We ran DFT-PBE on ordered Sn1.5Ge0.5C in I-4m2 and found that its formation energy is 0.71 eV/atom.

We ran DFT (LDA) on ordered In0.5Al0.5P in P-4m2 (biaxial ε∥ = -0.8%, (001) plane) and found that its energy relative to the unstrained cell is 0.987 meV/atom and its mean in-plane stress, positive in tension is -0.900 GPa.

We ran DFT-PBEsol on MnFe6Co in P4/mmm (biaxial ε∥ = -1%, (001) plane) and found that its density of states within about 0.2 eV of the Fermi level is 0.929 states/eV per atom, its spin polarisation near the Fermi level is 28.07 % and its largest spin moment on one atom is 2.268 μB.

When Co2GeSi in P21 (+0.5% biaxial strain in the (001) plane) is calculated with SevenNet-0 (machine-learned potential), the energy relative to the unstrained cell is 0.423 meV/atom and the mean in-plane stress, positive in tension is 1.150 GPa.

We ran PBE+D3(BJ) on Sn3SiSe8 in P-3m1 and found that its density is 5.765 g/cm³, its mean distance to the nearest neighbour is 2.669 Å, its lattice constant a is 3.747 Å, its lattice constant c is 24.07 Å and its mean distance from the Si site to its 6 nearest neighbours is 2.560 Å.

When Si3P4 in P63 is calculated with revPBE+D3(BJ), the electron effective mass is 0.52 m_e.

When TaSe2 in C2/m is calculated with optB88-vdW, the formation energy is -0.83 eV/atom.

We ran DFT (LDA) on KYSn2O6 in Amm2 and found that its electron effective mass is 0.23 m_e.

When cubic double perovskite Ba2FeMoO6 is calculated with r²SCAN+rVV10, the magnetic moment is 0.40 μB/atom. In the lab, Ba2FeMoO6 (Fm-3m) shows a saturation moment per atom of 0.372 μB (polycrystal, 10 K, SQUID magnetometry).

When Ge3Sb4 in P31c is calculated with DFT (LDA), the volume is 29.8 Å³/atom.

When TaSiC2 in P63mc is calculated with DFT-PBEsol, the volume is 12.2 Å³/atom.

We ran SevenNet-l3i5 (machine-learned potential) on Ti3V2CN4 in R3m (P = 12 GPa) and found that its volume is 9.0 Å³/atom.

When ordered AlP0.5As0.5 in Cm is calculated with HSE06@PBE, the calculated band gap is 2.12 eV.

We ran DFT-PBEsol on ferroelectric LiTaO3 in R3c (biaxial ε∥ = -1.2%, (11-20) plane) and found that its energy relative to the unstrained cell is 3.199 meV/atom and its mean in-plane stress, positive in tension is -3.781 GPa.

We ran DFT-r2SCAN on GeSb2Se4 in R-3m (biaxial ε∥ = +1.5%, (0001) plane) and found that its density of states within about 0.2 eV of the Fermi level is 0.302 states/eV per atom.

We ran DFT-r2SCAN on In3P2As in Pmm2 and found that its lattice constant a is 4.224 Å, its lattice constant b is 12.68 Å, its lattice constant c is 5.965 Å, its density is 5.004 g/cm³, its mean distance to the nearest neighbour is 2.573 Å and its shortest distance from As to its first shell of neighbours is 2.623 Å.